Calculated properties

With HSE06, we obtain for Mg2VO4 [Fd-3m, no. 227] (magnetic ordering: ferromagnetic) a highest spin magnetic moment among all atomic sites of 1.086 μB.

With r2SCAN, we obtain for Bi2In2Co2O9 [Pbam, no. 55] a highest spin magnetic moment among all atomic sites of 0.000 μB.

Calculations on Ba2FeTaO6 [Fm-3m, no. 225] with PBE+U yield a highest spin magnetic moment among all atomic sites of 4.300 μB.

Calculations on Li2VCrO4 [C2/m, no. 12] (+3% [001] uniaxial strain) with PBE yield a highest spin magnetic moment among all atomic sites of 2.645 μB, an E_strain of 4.843 meV atom⁻¹ and a tension-positive uniaxial stress of 6.108 GPa.

Calculations on a sheet of ZrVSe2Te2 with HSE06 yield a highest spin magnetic moment among all atomic sites of 1.785 μB.

Calculations on a sheet of CdMnCl4 (+2% in-plane uniaxial strain perpendicular to the shortest lattice vector, other dimensions fixed) with HSE06 yield a highest spin magnetic moment among all atomic sites of 4.574 μB.

With PBE+U, we obtain for InMnZrF7 [Cmcm, no. 63] a highest spin magnetic moment among all atomic sites of 4.690 μB.

With r2SCAN, we obtain for Cs3CoO3 [P21/c, no. 14] a highest spin magnetic moment among all atomic sites of 2.840 μB.

With r2SCAN, we obtain for K3Co2O4 [Cmcm] a highest spin magnetic moment among all atomic sites of 1.490 μB.

Calculations on CuAlCr4S8 [F-43m, no. 216] (P = 12 GPa) with TASK yield a highest spin magnetic moment among all atomic sites of 2.972 μB. When CuAlCr4S8 (F-43m) at ambient pressure is measured, the ordered moment is 2.2 μB (for Cr, 2 K, powder neutron diffraction).

With PBE, we obtain for V2CrCo3Ga2 [Pn-3m, no. 224] a highest spin magnetic moment among all atomic sites of 1.330 μB.

With r2SCAN, we obtain for LiLaCrO4 [P4/nmm, no. 129] a highest spin magnetic moment among all atomic sites of 1.990 μB.

Calculations on NaNi5O6 [C2/m, no. 12] with PBE+U yield a highest spin magnetic moment among all atomic sites of 1.740 μB.

Calculations on NaVP2S7 [C2] with PBEsol yield a highest spin magnetic moment among all atomic sites of 1.712 μB.

Calculations on Gd2Co2NiSi5 [C2/c, no. 15] with PBE+U yield a highest spin magnetic moment among all atomic sites of 6.890 μB.

Calculations on La2VCrO6 [P21/c, no. 14] with PBE+U yield a highest spin magnetic moment among all atomic sites of 2.870 μB.